DFT results

Within r2SCAN meta-GGA, MgScPtAu [F-43m] is found to have a formation energy per atom of -1.0 eV/atom.

Within r2SCAN+D3(BJ), ZrTiPtS6 [P3m1, #156] is found to have a lowest zone-center optical phonon frequency (negative if imaginary) of 27.53 1/cm.

LaCuAuGe2 [I-4m2, #119] was studied in PET-OMat-S (machine-learned potential), where its V/N equals 20 Å³/atom.

Within DD-r2SCANH, CdZn6O7 [R3m] is found to have a calculated energy band gap of 2.1 eV.

Within r2SCAN meta-GGA, AgBSe2 [C2/m, #12] is found to have a DOS near E_F (about ±0.2 eV) of 0.297 states/eV per atom.

Mg6LaSc [P4/mmm] was studied in PET-OMat-S (machine-learned potential), where its second-order elastic constant C44 equals 37.98 GPa, its Poisson's ratio (Hill) equals 0.223, its polycrystalline longitudinal sound velocity equals 5.021 km s⁻¹, its speed of sound (shear waves, polycrystal) equals 2.998 km s⁻¹ and its θ_D^el equals 339.8 K.

Ga2AlN3 [P3m1, #156] (under 10 GPa) was studied in GW (G0W0@HSE06), where its calculated E_g (direct) equals 4.577 eV. Experimentally, Ga2AlN3 (alloy, P63mc) has a band gap of 4.09 eV (film, photoluminescence peak).

Within DFT (PBEsol), HgP2 [Pna21] (+1.5% uniaxial strain along [001]) is found to have a V/N of 23 Å³/atom.

Within HSE06 hybrid DFT, Sc4RuIr3 [I4/mmm] is found to have a DOS near E_F (about ±0.2 eV) of 0.262 states/eV per atom.

FeB2 [Pmmn, #59] was studied in RPA@r2SCAN (remark: doubtful: it includes the strain energy of another functional's geometry), where its formation energy per atom equals -0.2 eV/atom.

Ta5MoN6 [P-62m] was studied in HSE06 hybrid DFT (remark: doubtful: it includes the strain energy of another functional's geometry), where its formation energy per atom equals -1.2 eV/atom.

InGa3P4 [Pm] was studied in PBE0, where its calculated E_g (direct) equals 2.508 eV.